Simulation summary

Sn (tin) [Fmmm]
functional: DFT-LDA
mean atomic volume: 26 A^3/atom
experiment: Sn (I41/amd): volume = 27.05 Å³/atom (diffraction)

GeSc2Se2Te2 [Imm2]
functional: HSE06 hybrid DFT
calculated energy gap: 0.5 eV

WNbS4, ultrathin sheet, biaxially strained in plane by +4%
functional: DFT (PBEsol)
WF: 6.0 eV

HfTiO4 (hafnium titanate) [Pc], biaxially strained by +0.5% in the (001) plane
functional: DFT (PBE)
longest center-to-vertex distance in the O coordination polyhedron: 2.183 angstrom
out-of-plane strain ε_⊥ for the (001) orientation: -0.491 %